Calculated properties

In the lab, unstrained Ir (fcc, Fm-3m) shows a resistivity of 5.1 μΩ cm (293 K). We ran DFT-PBEsol on fcc Ir (Fm-3m) (+1.5% biaxial strain in the (001) plane) and found that its resistivity at 300 K is 4.8 μΩ cm.
When TaVN2 (tantalum vanadium nitride) (P-6m2, #187) is calculated with DFT (r2SCAN), the resistivity at 300 K is 26.8 μΩ cm.
When unstrained ZrC (fcc, Fm-3m) is measured, the resistivity is 63.4 μΩ cm. We ran DFT-PBEsol on rock-salt ZrC (-1.5% [110] uniaxial strain) and found that its resistivity at 300 K is 15.6 μΩ cm.
We ran DFT (r2SCAN) on L12 LuAl3 (Pm-3m, #221) and found that its resistivity at 300 K is 6.9 μΩ cm.
We ran DFT-PBEsol on VNbCN (R3m) and found that its resistivity at 300 K is 52.0 μΩ cm.
When HfC (Fm-3m) is measured, the resistivity is 37 μΩ cm (cubic (A1)). When B1 HfC is calculated with DFT-PBEsol, the resistivity at 300 K is 13.4 μΩ cm.
We ran DFT (r2SCAN) on rock-salt YS (Fm-3m, #225) ((001) biaxial strain, ε = -1.6%) and found that its resistivity at 300 K is 21.5 μΩ cm.
As measured, Al (Fm-3m) has a resistivity of 2.65 μΩ cm (polycrystal, 293 K, handbook value). When Al (Fm-3m, #225) is calculated with DFT (r2SCAN), the resistivity at 300 K is 2.1 μΩ cm.
When Mo2CAl (P-6m2, #187) (in the Mo2CSi lattice) is calculated with DFT (r2SCAN), the resistivity at 300 K is 34.9 μΩ cm.
When hexagonal MoP (+1.6% [0001] uniaxial strain) is calculated with DFT-PBEsol, the resistivity at 300 K is 10.6 μΩ cm.
In the lab, Ti (α, hcp, P63/mmc) at ambient pressure shows a resistivity of 42 μΩ cm (293 K). When face-centered cubic Ti (P = 4 GPa) is calculated with DFT (r2SCAN), the resistivity at 300 K is 36.2 μΩ cm.
When Ti2HfC3 (titanium hafnium carbide) (I4/mmm, #139) is calculated with DFT-PBEsol, the resistivity at 300 K is 20.1 μΩ cm.